First-principles data

TaWSSe₃ (P-3m1, no. 164) by r2SCAN+D3(BJ) -> mean atomic volume 20.6 Å3/atom
orthopyroxene magnesium metagermanate, -0.75% (001) biaxial strain by HSE06 -> calculated direct gap Eg,dir 5.074 eV, harmonic mean of the directional hole effective masses 6.368 m0, strain energy Es 0.883 meV/atom, average in-plane stress (tensile positive) -1.685 GPa; vs experiment: unstrained MgGeO3 (Pbca): optical gap = 5.68 eV (polycrystal, 295 K, diffuse reflectance)
PbMoSe₃Te (Pm, no. 6) by SevenNet-0 (machine-learned potential) (remark: doubtful: it includes the strain energy of another functional's geometry) -> formation energy -0.32 eV per atom
In₂GeS (Pmn2₁, no. 31), pressurized to 6 GPa by PBEsol -> mean atomic volume 20.3 Å3/atom